Calculated properties

At the PBE level, cubic HfS2 (Fd-3m) (remark: without LO-TO splitting) shows a top zone-centre optical mode of 324 cm⁻¹. In experiments on HfS2 (P-3m1), the highest zone-centre phonon is 338 cm⁻¹ (Raman at room temperature).
According to PBE0, orthorhombic ordered Mg0.5Zn0.5O (Pmn2_1) (remark: doubtful: it includes the strain energy of another functional's geometry) has an energy per atom referenced to the P3m1 atomic arrangement of -0.387 meV atom⁻¹.
At the PBE level, Sr2HfTiO6 (P4/m) (remark: without LO-TO splitting) shows a top zone-centre optical mode of 771 cm⁻¹.
At the LDA level, monoclinic Li2HfO3 (C2/m) (+3% isotropic strain within the (001) plane) shows a strain energy of 18.49 meV atom⁻¹ and an average in-plane stress (σ_xx + σ_yy)/2 (tensile > 0) of 9.531 GPa.
At the WC level, AgWO3 (Pm-3m) (remark: doubtful: it includes the strain energy of another functional's geometry) shows a formation energy of -1.5 eV atom⁻¹.
At the r2SCAN level, cubic SrCr7O12 (Im-3) shows a magnetic moment per atom of 1.0 μB per atom.
According to PBE, monoclinic Li6Hf2O7 (C2/c) (+2.4% [100] uniaxial strain, lateral dimensions fixed) has a ⟨d_NN⟩ of 2.017 Å, a shortest Hf–neighbor distance in the first coordination shell of 2.037 Å and a maximum distance from Hf to its first-shell neighbors of 2.154 Å.
At the MACE-MPA-0 (machine-learned potential) level, SrMgTi2O6 (I4mm) shows a frequency of the lowest Γ-point optical mode (negative values denote imaginary frequencies) of -64.01 cm⁻¹.
At the PBE+D3 level, zincblende AlAs (F-43m) shows a mean electronic dielectric constant ε_∞ of 9.470, a direction-averaged n(0) of 3.077 and a n_e − n_o of 0.000. Experimentally, AlAs (F-43m) has an electronic permittivity of 8.16 (sphalerite, extrapolated to high frequency) and a refractive index of 3.18 (near band-gap wavelength).
According to LDA, hexagonal VN (P6_3/mmc) (-3% isotropic strain within the (0001) plane) has an average volume per atom of 8 Å^3/atom. Experimentally, unstrained VN (Fm-3m) has a volume of 8.79 Å³/atom (diffraction).
At the rev-vdW-DF2 level, rhombohedral graphite (C) (R-3m) (input structure: variant 1 in space group R-3m) shows an average volume per atom of 9 Å^3/atom. In experiments on it, the volume is 8.74 Å³/atom (diffraction).
According to revTPSS, monoclinic TiRuO3 (Cc) has a hole eff. mass (directional harmonic avg.) of 1.983 m_0.
According to WC, delta′-NbN (P63/mmc) (remark: doubtful: it includes the strain energy of another functional's geometry) has an energy relative to the I41md phase of 121.3 meV atom⁻¹.
According to LDA (VWN), Janus SnSSe (under biaxial strain of +1.5% in the (0001) plane, other dimensions fixed) has an average electron effective mass of 0.31 m_0.
At the PET-OMat-S (machine-learned potential) level, rhombohedral Ni2Cu3Al2 (R3m) (-3% isotropic strain within the (0001) plane) shows a strain energy of 18.03 meV atom⁻¹ and an average in-plane stress (σ_xx + σ_yy)/2 (tensile > 0) of -8.279 GPa.
At the PBE level, trigonal Sn3SeTe2 (P-3m1) (+1.2% isotropic strain within the (0001) plane) shows an average volume per atom of 32 Å^3/atom.